DFT results

Q: What does PBEsol give for a sheet of Ge2S3Se (remark: doubtful)?
A: The IP is 5.79 eV.

Task: estimate the PBE result for Pd4SiGe3 [P2_1/m] (12 GPa).
Answer: mean density of states in a window of roughly ±0.4 eV centred on E_F 0.264 states/eV per atom

Task: estimate the PET-OMAD-S (machine-learned potential) result for Zr3Hf3C2N2 [Pm] (-0.8% biaxial strain parallel to (010)).
Answer: volume per atom 14.2 Å³/atom

Q: What does PET-OMat-S (machine-learned potential) give for AlSrLi3Te4 [P-43m] (-2% biaxial strain parallel to (001))?
A: The energy relative to the unstrained structure is 3.959 meV per atom and the direction-averaged in-plane stress σ_ip (positive for tension) is -1.004 GPa.

Task: estimate the PBE+U result for Fe7V2Sr4O17 [C2].
Answer: volume per atom 13.0 Å³/atom

Task: estimate the PET-OMat-S (machine-learned potential) result for Ni2Ti2GeSi [P2_1/m].
Answer: volume per atom 13.6 Å³/atom

Q: What does PET-OMAD-S (machine-learned potential) give for cadmium(II) sulfide (CdS) [P6_3/mmc]?
A: The volume per atom is 20.0 Å³/atom.
As measured, CdS (F-43m) has a volume of 24.81 Å³/atom (diffraction).

Task: estimate the PET-OMat-S (machine-learned potential) result for GeSn5N8 [I-4].
Answer: second-order elastic constant C44 75.56 GPa, ν_VRH 0.286 and H_V (empirical estimate) 6.795 GPa